Crystal & Space group & Case & Method & Remark & Result & measured \\
\hline
ThCr2Si2-type LaCo2P2 & I4/mmm & +3% biaxial strain in the (110) plane & DFT (PBEsol) & - & out-of-plane strain ε$_⊥$ for the (110) orientation -2.160 % & - \\
scandium oxide & #160 & uniaxial [11$\bar{2}$0] strain of +1.2% & DFT (PBEsol) & - & cell parameter a 3.379 angstrom; unit-cell edge length c 18.18 angstrom; mass density 3.786 g/cc; average nearest-neighbour interatomic distance 2.040 angstrom; smallest first-neighbour distance of scandium 1.968 angstrom; longest Sc–neighbour distance in the first coordination sphere 2.259 angstrom & unstrained Sc2O3 (cubic, Ia-3): density = 3.864 g/cm³ (298 K) \\
ZrVN$_2$ & #166 & under 2 GPa & DFT (r2SCAN) & - & atomic volume 10.3 Å³/atom & - \\
CaSrHf$_2$O$_6$ & #123 & - & MACE-MPA-0+D3(BJ) (machine-learned potential) & without LO-TO splitting & highest phonon wavenumber at q = 0 (without LO–TO splitting) 847 1/cm & - \\
Pr2Fe12Si7 & P-6 & - & DFT (PBE) & - & cell parameter a 9.197 angstrom; unit-cell edge length c 3.838 angstrom & - \\
Y4Bi3Sb & Pm-3m & - & DFT (r2SCAN) & - & lowest q = 0 optical phonon frequency ν$_{opt}$ (minus sign if imaginary) 52.41 1/cm & - \\
h-boron nitride & #194 & (0001) biaxial strain, ε = +2% & GW (G₀W₀@PBE) & - & theoretical minimum vertical band gap 4.898 eV & BN (hexagonal (h-BN), P63/mmc): smallest direct gap = 6.45 eV (film, doped, 300 K, photocurrent excitation spectroscopy) \\
Ge$_2$Ga$_2$Se$_5$ & #164 & - & DFT (LDA) & doubtful: it includes the strain energy of another functional's geometry & E$_f$ -0.34 eV/atom & - \\
fcc antimony & - & - & DFT (LDA) & - & atomic volume 25.6 Å³/atom & volume = 24.49 Å³/atom (diffraction) \\
La$_5$Co$_2$Al$_2$Sn & #63 & - & DFT (PBE) & - & atomic volume 26.3 Å³/atom & - \\
TaNbSb$_2$ & #44 & - & DFT (r2SCAN) & doubtful: it includes the strain energy of another functional's geometry & E$_f$ -0.12 eV/atom & - \\
In$_4$Te$_2$SeS & #8 & - & PET-OMAD-S (machine-learned potential) & - & E$_f$ -0.33 eV/atom & - \\
ZrTi$_3$O$_8$ & #1 & (001) biaxial strain, ε = -1% & GFN1-xTB (tight binding) & doubtful: it relaxed to a cell whose proportions differ from the given one's by over 8% & electron effective mass m* 1.69 m₀ & - \\
corderoite (Hg$_3$S$_2$Cl$_2$) & #199 & under 2 GPa & PBE+D3(BJ) & - & lowest q = 0 optical phonon frequency ν$_{opt}$ (minus sign if imaginary) 35.31 1/cm & - \\
β-Sn & I41/amd & +2% biaxial strain in the (001) plane & DFT (r2SCAN) & - & density of states within about 0.2 eV of the Fermi energy 0.478 states/eV per atom; avg. Fermi velocity v$_F$ 12.90 10⁵ m/s & - \\
Ti4PdPt3Ge4 & P-43m & - & PET-MAD-S 1.6 (machine-learned potential) & - & shear modulus (VRH average) 62.15 GPa; polycrystalline Young's modulus (Hill) 163.0 GPa; elastic modulus C$_{11}$ 202.6 GPa; elastic modulus C$_{12}$ 114.2 GPa; elastic modulus C$_{44}$ 78.08 GPa; ν (Hill average) 0.311 & - \\
LiMg$_2$Zn & #225 & - & vdW-DF-C09 & - & elastic modulus C$_{44}$ 63.37 GPa; ν (Hill average) 0.197; isotropic aggregate V$_P$ 6.033 km/s; polycrystalline shear wave velocity 3.704 km/s; Debye temperature from elastic constants 467.5 K & - \\
SnPtS$_4$ & #10 & (100) biaxial strain, ε = +2% & PBE+D3(BJ) & - & atomic volume 20.2 Å³/atom & - \\
LaAgZnAs$_2$ & #156 & under +3.6% shear between [1$\bar{1}$00] and [0001] & HSE06@PBE & - & theoretical energy band gap 0.70 eV & - \\
cesium lead iodide & #221 & - & BLYP & - & theoretical minimum vertical band gap 1.707 eV & - \\
Pb4SSeTe2 & Pmm2 & - & GFN1-xTB (tight binding) & - & atomic volume 27.3 Å³/atom & - \\
AlInO$_3$ & #167 & in the ScInO$_3$ lattice & DFT (r2SCAN) & - & average nearest-neighbour interatomic distance 2.083 angstrom; mean bond length between the Al site and its 6 nearest neighbours 2.071 angstrom & - \\
vanadium monotelluride & #63 & - & DFT (LDA) & - & net magnetization 0.00 μB/atom & - \\
MgAg & #166 & - & DFT (PBEsol) & - & density of states within about 0.2 eV of the Fermi energy 0.320 states/eV per atom & - \\